Computed values

formula  space group  case  measured  theory  remark  result
EuMn₂As₂  P-3m1  -  -  DFT-r2SCAN  not the ground state  DOS near EF (about ±0.2 eV) 0.844 states/eV per atom; spin polarization near the Fermi level 34.16 %; largest local spin magnetic moment μ_spin 6.907 Bohr magnetons
Mg₃CdZn₄Te₈  P3m1  -  -  PET-OMAD-S (machine-learned potential)  without LO-TO splitting  top zone-centre optical mode 283 cm⁻¹
BaInAlGe₂  P3m1  -  -  DFT-PBEsol  doubtful  ρab (phonon-limited, 300 K) 55.19 μΩ-cm; ρc (phonon-limited, 300 K) 131.1 μΩ-cm; electron-phonon interaction constant lambda 0.214; electronic mean free path ℓ at 300 K 12.53 nm
Zr₂PtNiGe₂  R3m  -  -  DFT-HSE06  without LO-TO splitting  top zone-centre optical mode 243 cm⁻¹
BeCd3Te3S  Cm  -  -  DFT-r2SCAN  -  calculated minimum direct energy gap 1.472 eV
AlMo4  I4/m  -  -  DFT-PBEsol  without LO-TO splitting  top zone-centre optical mode 324 cm⁻¹
Ca₂Fe₃CoSi₂P₂  C2  -  -  DFT-r2SCAN  -  DOS near EF (about ±0.4 eV) 0.575 states/eV per atom; maximum zone-centre phonon frequency ω_max of the modelled cell 424.4 cm⁻¹; formation energy referenced to the I4mm phases of CaCo₂SiP and CaFe₂SiP -15.77 meV per atom
Rb₂LiAlF₆  P-3m1  -2% biaxial strain in the (11-20) plane  -  HSE06+BSE  -  ground-state direct-exciton binding energy 1.651 eV; refractive index at λ = 589 nm from the Bethe–Salpeter equation 1.463
YZr₃N₄  Pm-3m  -  -  N12-SX  -  DOS near EF (about ±0.2 eV) 0.216 states/eV per atom
RbLiCdO₂  C2/m  +3% biaxial strain in the (001) plane  -  DFT-PBEsol  -  lowest optical-branch frequency at the BZ center (negative for an imaginary mode) 51.51 cm⁻¹
LaCu₅F₈  I-4m2  -  -  DFT-HSE06  -  lowest optical-branch frequency at the BZ center (negative for an imaginary mode) -58.55 cm⁻¹
TaNbPd₃  Cmcm  -  -  DFT-PBEsol  without LO-TO splitting  top zone-centre optical mode 233 cm⁻¹
Pb₂HgS₂Se  P-3m1  -  -  DFT-r2SCAN  -  heat of formation -0.46 eV per atom
MgTiRhIn  F-43m  -  -  PBEsol+DMFT  -  calculated bandgap energy 0.46 eV
Cs₂PbI₂At₂  I4/mmm  at 1.5 GPa  -  r²SCAN+SOC  -  calculated bandgap energy 0.99 eV
ScAlN₂  C2/m  -  -  DFT-HSE06  -  calculated bandgap energy 2.66 eV
Pt₂CdAl  P4/mmm  -  -  MACE-MPA-0 (machine-learned potential)  -  lowest optical-branch frequency at the BZ center (negative for an imaginary mode) 60.36 cm⁻¹
half-Heusler ZrRuTe  -  -  -  DFT-HSE06  -  Poisson's ratio νH in the Hill approximation 0.302; longitudinal sound velocity vl (polycrystalline) 5.438 km s⁻¹; polycrystalline shear wave velocity 2.898 km s⁻¹; Debye temperature derived from elastic moduli 353.0 K
argutite (germanium dioxide)  -  +2% biaxial strain in the (110) plane  unstrained GeO2 (P42/mnm): volume = 9.26 Å³/atom (diffraction)  DFT (LDA)  -  volume 9.7 Å³/atom
famatinite Cu₃SbS₄  -  -1% uniaxial strain along [100]  -  rev-vdW-DF2  -  DOS near EF (about ±0.2 eV) 0.195 states/eV per atom
LuNi₄Al  F-43m  -  -  HSE12s  -  calculated bandgap energy 0.00 eV
VNb₂C₂  Immm  -  -  DFT-HSE06  -  DOS near EF (about ±0.2 eV) 0.308 states/eV per atom
RhO₂ (rhodium dioxide)  R-3m  -  -  r²SCAN+D3(BJ)  -  DOS near EF (about ±0.4 eV) 0.785 states/eV per atom; maximum zone-centre phonon frequency ω_max of the modelled cell 544.6 cm⁻¹
Al₂Ga₂SbAs₃  Pmm2  -  -  DFT (LDA)  -  calculated bandgap energy 0.49 eV